TlAg16Ga7B8O32 (space group I-4, tetragonal) by r2SCANh → computed band gap 0.5 eV
Cd2GaAlAs2S2 (space group P21, monoclinic) by G₀W₀@r2SCAN (with r2SCAN's spin-orbit coupling added) → computed smallest direct gap from G0W0 with spin-orbit coupling 2.12 eV, computed G₀W₀+SOC gap difference E_g(direct) − E_g(fundamental) 0.00 eV
Sn2GeO6 (space group P-421m, tetragonal) by r2SCAN → calculated density 6.72 g/cm³, energy relative to competing phases 37 meV/atom, E_coh 4.86 eV/atom
BiInTeO6 (space group P-31c, trigonal) by r2SCAN → modulus of rigidity (G) 62 GPa, Young's modulus E 162 GPa
HfV26C27 (space group Fm-3m, cubic) by PBEsol → E_f -0.5 eV/atom
Zn3SeS2 (space group I-4m2, tetragonal), (1 1 6) surface plane by r2SCAN → surface formation energy 0.5 J m⁻²
Cs3Li2SiSe2 (space group P-42m, tetragonal) by HSE06 → computed minimum vertical gap between the valence and conduction bands 2.14 eV, computed band gap with SOC 2.10 eV
NaCaLa4Pt6As6 (space group P-3m1, trigonal) by r2SCAN → E_f -1.3 eV/atom
Sr14Mg27Sb28 (space group P3, trigonal) by r2SCAN → volume per atom 31 Å³ per atom
Co7Pt (space group Fm-3m, cubic) by r2SCAN → computed band gap 0.0 eV
Ge3AsTe4 (space group Imm2, orthorhombic), (1 0 0) surface plane by r2SCAN+rVV10 → surface formation energy 0.3 J m⁻²
ScIn2W2N4 (space group R-3m, rhombohedral) by r2SCAN+rVV10 → calculated density 9.94 g/cm³, energy relative to competing phases 7 meV/atom, E_coh 5.89 eV/atom, electronic density of states at the Fermi level N(E_F) 0.31 per eV per atom
HgGeTeO6 (space group P312, trigonal) by r2SCAN+rVV10 → calculated density 7.49 g/cm³, energy relative to competing phases -11 meV/atom, E_coh 3.95 eV/atom
Li3Ga5N6 (space group Cm, monoclinic) by HSEsol → volume per atom 10 Å³ per atom
CsZr10O4N8 (space group P2/m, monoclinic), (0 0 1) surface plane by r2SCAN → surface formation energy 0.1 J m⁻²
Ac2NTe (space group P4/nmm, tetragonal) by r2SCAN → E_f -1.6 eV/atom
Ge2TeSe (space group P63mc, hexagonal) by r2SCAN+rVV10 → total magnetic moment per atom 0.0 μ_B/atom
Ni5Pd4 (space group I4/mmm, tetragonal), neutral Ni vacancy by r2SCAN → change in net spin moment caused by a single vacancy -0.83 μ_B
Pt3Ga2Si4 (space group C2/m, monoclinic) by r2SCAN → total magnetic moment per atom 0.0 μ_B/atom
aluminium selenide (space group Cc, monoclinic) by r2SCAN, without spin-orbit coupling, over all directions → effective mass of electrons 0.26 m0
B-type yttrium(III) oxide by r2SCAN+rVV10 → calculated density 5.50 g/cm³, energy relative to competing phases 22 meV/atom, E_coh 7.35 eV/atom; vs measured: density 5.41 g/cm³ (monoclinic, theoretical (X-ray) density); Y2O3 (Ia-3): cohesive energy 7.21 eV per atom (with the zero-point motion left in, extrapolated to 0 K, from enthalpies of formation and atomisation)
CsCl-type LuIr, (1 1 0) surface plane by r2SCAN → surface formation energy 1.8 J m⁻²
FrSbS3 (space group P21, monoclinic) by r2SCAN+rVV10 → total magnetic moment per atom 0.0 μ_B/atom
GdIn10GaGe6Te36 (space group P1, triclinic) by r2SCAN+rVV10 → modulus of rigidity (G) 7 GPa, Young's modulus E 19 GPa